First-principles data

r2SCAN run on SnAuCa₂ [P4/mmm, #123] finished: atomic volume = 25.7 A^3/atom
HSE12s run on LaRuZnB2 [I-4m2] finished: atomic volume = 15.0 A^3/atom
PBEsol run on γ-Ge3N4 [Fd-3m] finished: atomic volume = 10.0 A^3/atom
MS-B86bl run on CaMgAu2 [P4/mmm] finished: atomic volume = 20.9 A^3/atom
vdW-DF3-opt2 run on BiCa [P6₃/mmc, #194], biaxially strained by +1.6% in the (0001) plane finished: atomic volume = 34.9 A^3/atom
r2SCAN run on Zn₂Ge₂P₃Bi [C2, #5] finished: atomic volume = 22.3 A^3/atom
r2SCAN+SOC run on HfZnCu₂S₂Te₂ [Fmm2, #42], 4 GPa finished: atomic volume = 22.3 A^3/atom
r2SCAN run on InBi [P63mc] finished: atomic volume = 38.6 A^3/atom [experiment: InBi (P4/nmm): volume = 29.88 Å³/atom (diffraction)]
PBEsol run on Ta₂YScO₈ [P2, #3] finished: atomic volume = 12.0 A^3/atom
HSEsol run on Ni₂PtCo₅ [I4/mmm, #139] finished: atomic volume = 11.7 A^3/atom
PET-OMat-S (machine-learned potential) run on Zn₆CdSnSe₈ [P4̄2m, #111] finished: atomic volume = 26.1 A^3/atom
r2SCAN+SOC run on AlAg₃La₂ [Cm, #8] finished: atomic volume = 24.2 A^3/atom
PBEsol+SOC run on Sb₃Se₂ [R3̄m, #166], biaxially strained by -3.6% in the (0001) plane finished: atomic volume = 26.0 A^3/atom
PBEsol run on Au3Cu5 [Cmmm] finished: atomic volume = 13.6 A^3/atom
r2SCAN run on ScBaSiF [P4/nmm, #129] finished: atomic volume = 25.2 A^3/atom
MACE-MPA-0 (machine-learned potential) run on PtZn2Al [P4/mmm] finished: atomic volume = 14.5 A^3/atom
PBEsol run on Mo₃Ta₂C₂N₃ [P6̄m2, #187] finished: atomic volume = 10.4 A^3/atom
PET-OMAD-S (machine-learned potential) run on AlB3N4 [P-4m2], at 3 GPa finished: atomic volume = 6.8 A^3/atom
WC run on TaTl₂KSe₄ [I4̄2m, #121] finished: atomic volume = 30.2 A^3/atom
rVV10 run on SrGe₂P₂ [C2/m, #12] finished: atomic volume = 23.4 A^3/atom
HSE06 run on GaNi₂Pd [P4/mmm, #123] (remark: doubtful: it relaxed to a cell whose proportions differ from the given one's by over 8%) finished: atomic volume = 12.9 A^3/atom
PET-OMAD-S (machine-learned potential) run on AlRhRuHf [F4̄3m, #216] finished: atomic volume = 14.9 A^3/atom
HSE06 run on ZnRh₂Ti [P4/mmm, #123] finished: atomic volume = 13.9 A^3/atom
rVV10 run on NbTi₃C₂N₂ [Pmm2, #25] finished: atomic volume = 10.8 A^3/atom